DFT results

[r2SCAN meta-GGA] Sr3Cu4Al2 (C2/m, monoclinic), Y_Sr defect (15-fold site), 1 in 9: lattice constant a = 11.12 Å, lattice parameter b = 4.334 Å, lattice parameter c = 8.497 Å, average distance from the impurity site to the 15 nearest atoms = 3.420 Å, relative change in volume per atom = -2.505 %
[DFT (PBEsol)] Pd6InBi2, slab cut parallel to the (10-10) plane, about 13 Å thick (on the ordered crystal's own axes), with Ni for the outermost Pd: avg. NN distance r_NN = 2.672 Å, geometric thickness (center to center of the outermost atoms) = 11.12 Å, distance from a substituted site to the nearest host atom in the film = 2.595 Å
[DFT (PBEsol)] Ge5S2Se2Te (11-20) surface (R3m, rhombohedral), 5.9 Å film: conduction band minimum below the vacuum level = 4.25 eV
[DFT (PBEsol)] CaHf3N4 (P63/mmc): electronic density of states near the Fermi level (within about 0.4 eV) = 0.237 states/eV per atom
[HISS] HfGe4SiN8 (R3m, rhombohedral): calculated max. energy gap near E_F = 3.386 eV, calculated E_LUMO − E_HOMO = 3.386 eV
[N12] Cu5ZnO8 (F-43m, cubic): electronic density of states near the Fermi level (within about 0.4 eV) = 0.630 states/eV per atom, spin polarization near E_F = 32.13 %, maximum local spin moment = 0.632 μ_B
[HSE06 hybrid DFT] chalcopyrite ZnGeSb2 (I-42d), neutral Zn vacancy, 32-atom cell, from the pure elements (remark: doubtful: it includes the strain energy of another functional's geometry): E_f = 1.92 eV
[r2SCAN+rVV10] high-temperature hexagonal barium aluminate, Cd_Al defect, 1 in 12: calculated max. energy gap near E_F = 3.716 eV, calculated E_LUMO − E_HOMO = 0.000 eV; vs experiment: BaAl2O4 (P63): optical gap = 6.5 eV (roughly, at 10 K, by ultraviolet excitation spectroscopy, on a powder)
[DFT (PBEsol)] Cs2NiBr5 (I4mm): net magnetization = 0.12 μ_B/atom
[TASK] Zr2ZnAl (I4/mmm), (100) surface, 4.3 Å film: vacuum work function = 3.19 eV
[DFT-LDA] MgCd2Zn2S5 (100) surface (Imm2, orthorhombic), 7.9 Å film: calculated band gap = 2.08 eV
[HSE06 hybrid DFT] La12PdAuIn4 (P-62m, hexagonal): c33 = 46.72 GPa, c44 = 21.90 GPa, largest normal-mode wavenumber at the simulation cell's Brillouin-zone center = 126.2 1/cm, Poisson's ratio (Voigt–Reuss–Hill average) = 0.315, aggregate compressional wave velocity V_P = 2.942 km/s, shear sound speed (polycrystalline) = 1.528 km/s
[DFT (PBEsol)] Si4CGe3 (11-20) surface (P3m1, trigonal), 9.2 Å film: conduction band minimum below the vacuum level = 4.47 eV
[DFT (PBEsol)] V4AuAlC2 (P-6m2), (11-20) surface, 7.2 Å film: electronic density of states near the Fermi level (within about 0.2 eV) = 0.895 states/eV per atom
[r2SCAN+rVV10] LaPtAuAl5 (Imm2, orthorhombic): electronic density of states near the Fermi level (within about 0.2 eV) = 0.279 states/eV per atom
[r2SCAN+SOC] LaIrIn2 (010) surface (Cmcm, orthorhombic), 10.2 Å film: calculated band gap = 0.00 eV
[r2SCAN meta-GGA] GdCuOSe (P4/nmm), (100) surface, 7.8 Å film: conduction band minimum below the vacuum level = 2.36 eV
[DFT (PBEsol)] ordered Sn0.5Ge0.25Si0.25 (010) surface (Pm, monoclinic), 10.6 Å film, hydrogen-capped: VBM depth below vacuum = 4.56 eV
[r2SCAN+rVV10] Ta3Nb4Fe (P4/mmm), neutral Fe vacancy, 32-atom cell, from the pure elements (remark: doubtful: it includes the strain energy of another functional's geometry): E_f = 2.12 eV
[PET-OMAD-S (machine-learned potential)] HfNbTa6C4 (Cm, monoclinic): G_VRH = 102.9 GPa, VRH Young's modulus = 265.5 GPa, largest normal-mode wavenumber at the simulation cell's Brillouin-zone center = 687.7 1/cm, enthalpy of mixing ΔH_mix from the C2/m end members NbTa3C2 and HfTa3C2 = -3.055 meV atom⁻¹, Poisson's ratio (Voigt–Reuss–Hill average) = 0.291, aggregate compressional wave velocity V_P = 4.985 km/s
[HSE06 hybrid DFT] NbInS2, slab cut parallel to the (11-20) plane, about 8 Å thick, with V for the outermost Nb: net magnetization = 0.18 μ_B/atom
[r2SCAN+rVV10] CaBi2TiO6 (R3, rhombohedral), Sb_Bi defect (3-fold site), 1 in 6 (remark: doubtful: it includes the strain energy of another functional's geometry): ΔE_sub = 0.15 eV
[rigid-ion Morse (force field)] CaZnO2 (Pnma, orthorhombic): θ_D from elastic constants = 534.1 K
[r2SCAN meta-GGA] beta-RbCrCl3 (100) surface, 6.0 Å film (remark: not the ground state): net magnetization = 0.80 μ_B/atom